First-principles data

Formula  Space group  Functional  Result  measured
Heusler Co2TiSn  Fm-3m  revPBE  spin moment of Co 1.09 μB; spin moment of Ti 0.07 μB  ordered moment = 1.03 μB (for Co, Moment per Co)
delta-yttrium sulfide  -  r²SCAN+rVV10  cohesive energy 6.00 eV per atom  cohesive energy = 5.91 eV per atom (heats of formation)